Calculated properties

BaUPO2 (Cmcm) | r2SCAN | energy above hull 0.0 meV/atom | cohesive energy 6.04 eV/atom | density 6.99 g/cm³ | formation energy with spin-orbit coupling -2.749 eV/atom
CuSeO3 (P21/c) | r2SCAN+U | Neel temperature 13 K | mean field temperature 57 K | Curie Weiss temperature -14 K | magnon bandwidth 30 meV | fastest magnon speed 5.5 km/s | slowest magnon speed 1.7 km/s; vs observed: Néel temperature 8 K (by magnetic susceptibility, on a single crystal)
cubic antiperovskite Sr3SiO (Pm-3m) | r2SCAN+rVV10 | volume 25.2 Å³/atom; vs observed: Sr3SiO (Pnma): volume 25.54 Å³/atom (diffraction)
Cd2(BO3)F (Pnma) | r2SCAN | formation energy -2.06 eV/atom
YIn2PuSe4 (P2/m) | r2SCAN+rVV10 shifted to the HSE06 gap | refractive index at 589 nm (along b) 2.94 | refractive index at 589 nm (at 34° from a) 3.28 | refractive index at 589 nm (at 17° from c) 3.37
LiNiPO4 (Pnma) | r2SCAN+U | largest spin moment within a sphere 1.73 μB | best other order less best altermagnet -3.0 meV per magnetic atom; vs observed: ordered moment 2.2 μB (olivine, for Ni)
CoNi2Cu (R-3m) | r2SCAN | mean Bader charge (Co) 0.14 e | mean Bader charge (Ni) -0.07 e | mean Bader charge (Cu) 0.01 e
AgAuSn3 (C2/c) | r2SCAN | states at the Fermi level per eV per atom of its element (Ag 4d) 0.055 | states at the Fermi level per eV per atom of its element (Au 5d) 0.066 | states at the Fermi level per eV per atom of its element (Sn 5s) 0.069 | states at the Fermi level per eV per atom of its element (Sn 5p) 0.38
Mg3Ru2RhSn3 (P-62m) | r2SCAN | colour CIELAB (L*) 73 | colour CIELAB (a*) 3 | colour CIELAB (b*) 10 | colour CIELAB (C*) 11
La5CuS8 (I-4) | r2SCAN | electron density of states mass 0.96 m_e | effective density of conduction states at 300 K 2.3e+19 per cm³ | distance to the next conduction band 0.32 eV | hole mass 2.0 m_e | hole density of states mass 4.8 m_e | effective density of valence states at 300 K 2.6e+20 per cm³
BaMn2TiSi2O10 (P21/m) | r2SCAN+U | energy above hull 87 meV/atom | density 4.19 g/cm³
Sr3CaFe4O12 (P4/mmm) | r2SCAN+U | mean Bader basin volume (Sr) 14.9 Å³ | mean Bader basin volume (Ca) 11.9 Å³ | mean Bader basin volume (Fe) 6.6 Å³ | mean Bader basin volume (O) 11.8 Å³
Sr13Mn8O30 (P-1) | r2SCAN+U | mean Bader basin volume (Sr) 16.4 Å³ | mean Bader basin volume (Mn) 6.6 Å³ | mean Bader basin volume (O) 13.8 Å³
KMgH2F (P4/mmm) | r2SCAN | quadrupole coupling size (Mg) 0.305 MHz | highest NQR line (Mg) 0.091 MHz | field gradient Vzz (H) 0.56 ×10²¹ V/m² | field gradient's asymmetry (H) 0.06 | quadrupole coupling size (H) 0.039 MHz | highest NQR line (H) 0.029 MHz
La3Rh9GeB2 (P-3m1) | r2SCAN | bulk modulus 160 GPa
SrFePoO6 (C2) | r2SCAN+U | volume 14.5 Å³/atom
CaScBi (P4/nmm) | r2SCAN+rVV10 | shear modulus 31.0 GPa | Young's modulus 76.4 GPa | Poisson ratio 0.23 | density 5.74 g/cm³ | hydrostatic bulk modulus 47.2 GPa | universal anisotropy index 0.25
La4PtSn8 (Pmm2) | r2SCAN | mean Bader charge (La) 1.44 e | mean Bader charge (Pt) -1.47 e | mean Bader charge (Sn) -0.53 e
LiNdGeO4 (Pbcn) | r2SCAN | distance to the next valence band 0.00 eV
Y2CoAgC (P4/mmm) | r2SCAN | reflectance (450 nm) 48 % | reflectance (550 nm) 43 % | reflectance (633 nm) 42 % | reflectance (650 nm) 41 %
LiCmTe2 (R-3m) | r2SCAN+rVV10 | electron density of states mass 0.71 m_e | effective density of conduction states at 300 K 1.5e+19 per cm³ | distance to the next conduction band of its spin 0.47 eV | hole mass 0.70 m_e | hole density of states mass 1.7 m_e | effective density of valence states at 300 K 5.8e+19 per cm³
SrCa2ZnF8 (P2/m) | r2SCAN | mean Bader charge (Sr) 1.71 e | mean Bader charge (Ca) 1.69 e | mean Bader charge (Zn) 1.53 e | mean Bader charge (F) -0.83 e
Au5AlSn2 (C2/m) | r2SCAN | colour CIELAB (L*) 90 | colour CIELAB (a*) 0.00 | colour CIELAB (b*) 4 | colour CIELAB (C*) 4
MgNiPt2 (I4/mmm) | r2SCAN | mean Bader charge (Mg) 1.63 e | mean Bader charge (Ni) 0.27 e | mean Bader charge (Pt) -0.95 e